r2SCAN gives KHSiO3 [Cmce] (remark: has imaginary modes; without LO-TO splitting) a highest zone-center phonon frequency of 2791 cm-1.
r2SCAN+U predicts that monoclinic Li2Mn(SO4)2 (remark: without LO-TO splitting) has a highest zone-center phonon frequency of 1230 cm-1. In the lab, it shows a highest zone-centre phonon of 1171 cm⁻¹ (powder, 295 K, infrared absorption in KBr disc).
r2SCAN gives Rb3PdH5 [P4/mbm, No. 127] (remark: without LO-TO splitting) a highest zone-center phonon frequency of 1894 cm-1.
r2SCAN+rVV10 gives RhTe6I3 [R-3c] (remark: without LO-TO splitting) a highest zone-center phonon frequency of 202 cm-1.
r2SCAN predicts that MgCd2O3 [Cc, No. 9] (remark: without LO-TO splitting) has a highest zone-center phonon frequency of 530 cm-1.
r2SCAN gives AgInTeS4 [Imma] (remark: has imaginary modes; without LO-TO splitting) a highest zone-center phonon frequency of 320 cm-1.
r2SCAN+rVV10 predicts that ordered Ba0.5Ca0.5S [R-3m, No. 166] (remark: without LO-TO splitting) has a highest zone-center phonon frequency of 253 cm-1.
r2SCAN gives Ga4As3N [P-43m, No. 215] (remark: without LO-TO splitting) a highest zone-center phonon frequency of 442 cm-1.
r2SCAN+U gives Ba2CoWO6 [Fm-3m, No. 225] (remark: without LO-TO splitting) a highest zone-center phonon frequency of 812 cm-1. Experiment gives it a highest zone-centre phonon of 800 cm⁻¹ (powder, Raman).
r2SCAN+rVV10 predicts that Sr3Ge2P4 [P21/c] (remark: without LO-TO splitting) has a highest zone-center phonon frequency of 354 cm-1.
r2SCAN gives Na2ZnGeO4 [Pc, No. 7] (remark: without LO-TO splitting) a highest zone-center phonon frequency of 776 cm-1.
r2SCAN+rVV10 predicts that BiCO3 [R-3m] (remark: without LO-TO splitting) has a highest zone-center phonon frequency of 1480 cm-1.
r2SCAN predicts that Mg3MoN4 [Pmn21, No. 31] (remark: without LO-TO splitting) has a highest zone-center phonon frequency of 881 cm-1.
r2SCAN+U+rVV10 gives C2H9FeNO7P2 [P-1, No. 2] (remark: without LO-TO splitting) a highest zone-center phonon frequency of 3511 cm-1.
r2SCAN predicts that Mg2Pd3O8 [C2/m] (remark: without LO-TO splitting) has a highest zone-center phonon frequency of 676 cm-1.
r2SCAN gives Ba3Cr2S6 [R-3c] (remark: without LO-TO splitting) a highest zone-center phonon frequency of 325 cm-1.
r2SCAN gives Ag2PdF8 [C2/m, No. 12] (remark: has imaginary modes; without LO-TO splitting) a highest zone-center phonon frequency of 566 cm-1.
r2SCAN+U+rVV10 gives Cs4Bi2MnCl12 [R-3m] (remark: without LO-TO splitting) a highest zone-center phonon frequency of 295 cm-1.
r2SCAN+rVV10 gives PbSeO3 [P21/m] (remark: without LO-TO splitting) a highest zone-center phonon frequency of 794 cm-1.
r2SCAN+U gives Ba3CoSb2O9 [P-3m1, No. 164] (remark: without LO-TO splitting) a highest zone-center phonon frequency of 728 cm-1.
r2SCAN gives SrLa5F17 [P1, No. 1] (remark: without LO-TO splitting) a highest zone-center phonon frequency of 445 cm-1.
r2SCAN gives Mg3MnN4 [Pmn21, No. 31] (remark: without LO-TO splitting) a highest zone-center phonon frequency of 831 cm-1.
r2SCAN+rVV10 gives BaLaAuTe3 [Cmcm, No. 63] (remark: has imaginary modes; without LO-TO splitting) a highest zone-center phonon frequency of 144 cm-1.
r2SCAN+U predicts that CrGeMoO6 [P42nm, No. 102] (remark: without LO-TO splitting) has a highest zone-center phonon frequency of 815 cm-1.
r2SCAN predicts that LaAlGe [I41md, No. 109] (remark: without LO-TO splitting) has a highest zone-center phonon frequency of 353 cm-1. Experiment gives it a highest zone-centre phonon of 353 cm⁻¹ (body-centred tetragonal, single crystal, 300 K, polarised Raman).
r2SCAN predicts that GaAlO3 [Pna21, No. 33] (remark: without LO-TO splitting) has a highest zone-center phonon frequency of 839 cm-1.
r2SCAN predicts that HfAuIn [F-43m, No. 216] (remark: without LO-TO splitting) has a highest zone-center phonon frequency of 161 cm-1.
r2SCAN gives AgZn2GaSe4 [I-42m] (remark: without LO-TO splitting) a highest zone-center phonon frequency of 250 cm-1.
r2SCAN gives Cu2SiSeS2 [Imm2, No. 44] (remark: without LO-TO splitting) a highest zone-center phonon frequency of 542 cm-1.
r2SCAN+U+rVV10 predicts that C4H9Li2MoNO9 [C2/m, No. 12] (remark: without LO-TO splitting) has a highest zone-center phonon frequency of 3655 cm-1.
r2SCAN gives gamma-ErH3 (remark: has imaginary modes; without LO-TO splitting) a highest zone-center phonon frequency of 1430 cm-1.
r2SCAN+rVV10 predicts that ordered Ga0.5Al0.5Bi [R3m, No. 160] (remark: without LO-TO splitting) has a highest zone-center phonon frequency of 293 cm-1.